Calculated properties

| Crystal | Space group | Functional | Cell volume per atom [Å3/atom] | measured |
|---|---|---|---|---|
| rhombohedral intermetallic Sc₃MnNi₈ | R3m, No. 160 | r2SCAN | 13.1 | - |
| C15 CaRh₂ | - | PBEsol | 17.2 | - |
| orthorhombic intermetallic YFe₆Ga₆ | Immm, No. 71 | r2SCAN | 14.2 | - |
| monoclinic Al₃BN₄ | Cm, No. 8 | r2SCAN | 9.3 | - |
| rock-salt SnS | Fm-3m | r2SCAN+rVV10 | 24.1 | volume = 24.39 Å³/atom (diffraction) |
| tetragonal GaCrTeO₆ | P4₂nm, No. 102 | r2SCAN+U | 10.4 | - |
| CdZnTe2 | I-42d | r2SCAN+rVV10 | 31.2 | - |
| orthorhombic intermetallic Ag₆ZnSn | Amm2, No. 38 | r2SCAN | 17.7 | - |
| Tm12Fe3In2 | I4/mmm | r2SCAN | 25.5 | - |
| rhombohedral intermetallic Ca₂Pd₃Al | R-3m, No. 166 | r2SCAN | 19.0 | - |
| monoclinic ordered CuIn₀.₅Al₀.₅SeS | C2, No. 5 | HSE06 | 21.7 | - |
| tetragonal Ti₄TaN₄ (titanium tantalum nitride) | I4/m, No. 87 | r2SCAN | 10.6 | - |
| hexagonal Ca₅(PO₄)₃ | P6₃/m, No. 176 | r2SCAN | 13.3 | - |
| rhombohedral Mg₃Ga₂S₆ (magnesium gallium sulfide) | R-3m, No. 166 | r2SCAN | 19.9 | - |
| cubic Mg₂C (magnesium carbide) | Fm-3m, No. 225 | r2SCAN | 13.3 | - |
| monoclinic Ta₂NiAs (tantalum nickel arsenide) | P2₁/m, No. 11 | PBEsol | 15.0 | - |